* hexagonal Na3Bi (P63/mmc): r²SCAN (remark: doubtful) lattice constant c 9.624 Å [experiment: c = 9.655 Å (X-ray diffraction)]
* BiRuO3 (R3c), +1% biaxial strain in the (11-20) plane: GGA-PBEsol lattice constant c 12.53 Å, density 10.01 g/cm³, mean distance to the nearest neighbour 2.097 Å, shortest distance from Bi to its first shell of neighbours 2.345 Å, longest distance from Bi to its first shell of neighbours 2.455 Å, strain normal to the (11-20) plane -1.118 %
* PdPtAsI (P3m1): r²SCAN (remark: doubtful) lattice constant c 6.697 Å
* InPO3 (R3m), -1.5% uniaxial strain along [11-20]: rev-vdW-DF2 lattice constant c 6.824 Å, density 5.440 g/cm³, mean distance to the nearest neighbour 1.682 Å, shortest distance from P to its first shell of neighbours 1.543 Å, longest distance from P to its first shell of neighbours 1.544 Å, mean transverse strain 0.381 %
* NdIr₃B₂ (P6/mmm), +1.2% uniaxial strain along [11-20]: GGA-PBEsol lattice constant c 2.898 Å, density 15.37 g/cm³, mean distance to the nearest neighbour 2.300 Å, shortest distance from B to its first shell of neighbours 2.178 Å, longest distance from B to its first shell of neighbours 2.185 Å, mean transverse strain -0.323 %
* CdCl2-type cobalt chloride, +1.6% uniaxial strain along [11-20]: rVV10 lattice constant c 16.99 Å, density 3.433 g/cm³, mean distance to the nearest neighbour 2.443 Å, shortest distance from Cl to its first shell of neighbours 2.443 Å, longest distance from Cl to its first shell of neighbours 2.467 Å, mean transverse strain -0.501 % [experiment: unstrained CoCl2 (CdCl2 type, R-3m): c = 17.43 Å; unstrained CoCl2 (hexagonal, R-3m): density 3.36 g/cm³ (298 K)]
* InPS4 (I-4), +1.5% biaxial strain in the (100) plane: r²SCAN lattice constant c 9.182 Å, density 2.979 g/cm³, mean distance to the nearest neighbour 2.126 Å, shortest distance from S to its first shell of neighbours 2.050 Å, longest distance from S to its first shell of neighbours 2.053 Å, strain normal to the (100) plane -0.982 % [experiment: unstrained InPS4 (I-4): a = 5.6, c = 9.02 Å (structure determination); unstrained InPS4 (tetragonal, I-4): density 3.16 g/cm³]
* h-boron nitride, +0.8% uniaxial strain along [11-20]: rev-vdW-DF2 lattice constant c 6.551 Å, density 2.292 g/cm³, mean distance to the nearest neighbour 1.449 Å, shortest distance from B to its first shell of neighbours 1.449 Å, longest distance from B to its first shell of neighbours 1.456 Å, mean transverse strain -0.068 % [experiment: unstrained BN (hexagonal, P63/mmc): density 2.28 g/cm³; unstrained BN (hexagonal, graphite-like, P63/mmc): a = 2.504, c = 6.674 Å]
* Hf5Nb3C8 (P4/mmm), +1.5% biaxial strain in the (100) plane: GGA-PBEsol lattice constant c 18.45 Å, density 10.96 g/cm³, mean distance to the nearest neighbour 2.263 Å, shortest distance from Nb to its first shell of neighbours 2.236 Å, longest distance from Nb to its first shell of neighbours 2.281 Å, strain normal to the (100) plane -0.785 %
* Sr₄SSe₃ (R-3m), -1% uniaxial strain along [11-20]: GGA-PBE lattice constant c 43.40 Å, density 4.253 g/cm³, mean distance to the nearest neighbour 3.103 Å, shortest distance from Sr to its first shell of neighbours 3.058 Å, longest distance from Sr to its first shell of neighbours 3.140 Å, mean transverse strain 0.258 %
* calcium cyanamide (R-3m), -1% biaxial strain in the (0001) plane: GGA-PBEsol lattice constant c 14.86 Å, density 2.358 g/cm³, mean distance to the nearest neighbour 1.534 Å, shortest distance from C to its first shell of neighbours 1.234 Å, longest distance from C to its first shell of neighbours 1.234 Å, strain normal to the (0001) plane 0.541 % [experiment: unstrained CaCN2 (F5_1 type, R-3m): a = 3.68, c = 14.88 Å; unstrained CaCN2 (trigonal, R-3m): density 2.29 g/cm³ (293 K)]
* 1T-platinum ditelluride, -1% biaxial strain in the (10-10) plane: GGA-PBE lattice constant c 5.329 Å, density 9.743 g/cm³, mean distance to the nearest neighbour 2.717 Å, shortest distance from Pt to its first shell of neighbours 2.717 Å, longest distance from Pt to its first shell of neighbours 2.728 Å, strain normal to the (10-10) plane 0.591 % [experiment: unstrained PtTe2 (CdI2 type (C6), P-3m1): a = 4.01, c = 5.2 Å; unstrained PtTe2 (CdI2 type, P-3m1): density 9.8 g/cm³ (single crystal, slightly Pt-deficient, trace S, hydrostatic weighing)]
* BiNb2Ge2Sb (P4mm), -0.8% biaxial strain in the (100) plane: GGA-PBEsol lattice constant c 8.216 Å, density 9.596 g/cm³, mean distance to the nearest neighbour 2.748 Å, shortest distance from Ge to its first shell of neighbours 2.640 Å, longest distance from Ge to its first shell of neighbours 2.734 Å, strain normal to the (100) plane 0.612 %
* HfTi₂N₃ (I4/mmm), +1.2% biaxial strain in the (100) plane: GGA-PBEsol lattice constant c 13.14 Å, density 8.508 g/cm³, mean distance to the nearest neighbour 2.104 Å, shortest distance from Ti to its first shell of neighbours 2.072 Å, longest distance from Ti to its first shell of neighbours 2.297 Å, strain normal to the (100) plane -0.746 %
* BaCo2SbAsO8 (R3): GGA-PBE (remark: doubtful) lattice constant c 25.17 Å
* CuCd₂GaS₄ (I-42m), -2.4% biaxial strain in the (100) plane: GGA-PBE lattice constant c 11.12 Å, density 4.585 g/cm³, mean distance to the nearest neighbour 2.377 Å, shortest distance from S to its first shell of neighbours 2.323 Å, longest distance from S to its first shell of neighbours 2.536 Å, strain normal to the (100) plane 3.123 %